Simulation summary

Calculations on Ga7P2As2Sb3 in I-4m2 with PBEsol yield a formation energy of -0.21 eV/atom.

Calculations on orthorhombic calcium titanium oxide with PET-OMAD-S+D3(BJ) (machine-learned potential) yield a volume of 10.8 Å³/atom. As measured, it has a volume of 11.17 Å³/atom (diffraction).

Calculations on Ag4ICl3 in Pm-3m with PBEsol yield a bulk modulus of 54 GPa.

Calculations on TaNb2Ga in P4/mmm with r2SCAN yield a resistivity times mean free path, ρλ (in the basal plane) of 19.68 10⁻¹⁶ Ω m² and a resistivity times mean free path, ρλ (along c) of 14.44 10⁻¹⁶ Ω m².

With r2SCAN+D3(BJ), we obtain for the cesium sodium hafnium telluride Cs2Na2HfTe4 in C222 a hole mass (harmonic mean over directions) of 0.913 m_e.

Calculations on HfCoP in P-6m2 with r2SCAN yield a volume of 14.1 Å³/atom.

With LDA, we obtain for Ga2Te3 in I41md a calculated smallest direct gap of 1.009 eV.

Calculations on the scandium gallium yttrium nitride ScGaY2N4 in Cmmm with PET-OMAD-S (machine-learned potential) yield a bulk modulus of 166 GPa.

With r2SCAN, we obtain for the niobium cadmium iodide NbCdI4 in C2/m a density of states within about 0.2 eV of the Fermi level of 0.765 states/eV per atom.

With rVV10, we obtain for Re4S5Se3 in P3m1 a density of 8.143 g/cm³, a mean distance to the nearest neighbour of 2.468 Å, a lattice constant a of 3.293 Å, a lattice constant c of 24.79 Å and a mean distance from the Re site to its 6 nearest neighbours of 2.478 Å.

Calculations on Cu2SiO3 in Cmc21 with rVV10 yield a lattice constant b of 6.400 Å, a lattice constant c of 5.320 Å, a density of 4.230 g/cm³, a mean distance to the nearest neighbour of 1.726 Å, a shortest distance from Cu to its first shell of neighbours of 1.895 Å and a longest distance from Cu to its first shell of neighbours of 1.897 Å.

Calculations on Ag2ZnSnSe3S in Cm with PBEsol yield a lowest optical phonon at the zone centre (negative if imaginary) of 34.23 cm⁻¹.

Calculations on Co2GeS4 in I-42m (at the lattice parameters of Mn2GeS4) with r2SCAN (remark: doubtful: it relaxed to a cell whose proportions differ from the given one's by over 8%) yield a calculated smallest direct gap of 1.459 eV.

Calculations on Mg3NCl2I in Pm with PBEsol yield a lowest optical phonon at the zone centre (negative if imaginary) of 53.60 cm⁻¹.

Calculations on Ti3NbN4 in Pm-3m with LDA yield a density of states within about 0.2 eV of the Fermi level of 0.411 states/eV per atom.

Calculations on Zr2NbN3 in P-3m1 with rev-vdW-DF2 yield a density of states within about 0.2 eV of the Fermi level of 0.358 states/eV per atom.

With PBEsol0, we obtain for tetragonal silicon disulfide a calculated band gap of 4.83 eV.

Calculations on the indium tantalum selenide InTaSe4 in P2/c (uniaxially strained by +2% along [100], zero transverse strain) with mBEEF yield a density of states within about 0.4 eV of the Fermi level of 0.133 states/eV per atom.

Calculations on Zr2AsP in R3m with r2SCAN yield a volume of 19.5 Å³/atom.

With PBEsol, we obtain for Sn2SeS3 in R-3m ((0001) plane strained biaxially by -1.2%) a lowest optical phonon at the zone centre (negative if imaginary) of 52.76 cm⁻¹.

Calculations on TaNb3B3C in Cm with PBEsol yield a formation energy of -0.64 eV/atom.

With mBEEF, we obtain for PbGe3Si in Imm2 ([010] axis strained uniaxially by -1.5%) a density of states within about 0.2 eV of the Fermi level of 0.068 states/eV per atom.

Calculations on Be3Zn3S2Se4 in Cm with SevenNet-l3i5 (machine-learned potential) yield a bulk modulus of 71 GPa.

With PBEsol, we obtain for the zinc molybdenum nitride ZnMoN2 in P63/mmc (+1.5% biaxial strain parallel to (10-10), zero out-of-plane strain) an energy relative to the unstrained cell of 8.272 meV/atom and a mean in-plane stress, positive in tension of 8.778 GPa.

Calculations on the Au-Ag-Zn compound Au2AgZn in P4/mmm (external pressure of 3 GPa) with r2SCAN yield a lattice constant a of 2.994 Å, a density of 14.58 g/cm³, a mean distance to the nearest neighbour of 2.730 Å, a shortest distance from Ag to its first shell of neighbours of 2.888 Å and a change in volume of -2.148 %.

With PBEsol, we obtain for the calcium nickel carbide CaNiC in P42/mmc (at the lattice parameters of CaNiN) a density of states within about 0.2 eV of the Fermi level of 0.406 states/eV per atom and a largest spin moment on one atom of 0.000 μB.

With HSE06+BSE, we obtain for Ca2AuO2Br in R-3m a binding energy of the lowest direct exciton of 0.830 eV, an energy of the lowest bright exciton of 3.364 eV and a refractive index at 589 nm with excitons of 2.181.

Calculations on Pb2Cd2S3Te in Cm with LDA (remark: doubtful: it relaxed to a cell whose proportions differ from the given one's by over 8%) yield an electron effective mass of 0.24 m_e.

Calculations on the rubidium cadmium bismuth fluoride RbCdBiF6 in P312 (at the lattice parameters of RbHgBiF6) with r2SCAN+D3(BJ) yield a mean electronic relative permittivity of 2.196, a long-wavelength refractive index (mean over directions) of 1.482 and a birefringence (extraordinary less ordinary index) of -0.114.

With vdW-DF-cx, we obtain for CoGe in Pnma (-1% biaxial strain in the (010) plane) a calculated band gap of 0.00 eV. In the lab, unstrained CoGe (P213) shows a band gap of 0 eV (metallic, no gap).

With r2SCAN, we obtain for cubic hafnium(IV) nitride in I-43d ([110] axis strained uniaxially by +3%) an energy relative to the unstrained cell of 6.508 meV/atom and a uniaxial stress, positive in tension of 5.446 GPa.

Calculations on AgPO3 in C2/m with evGW0@r2SCAN yield a calculated band gap of 2.44 eV.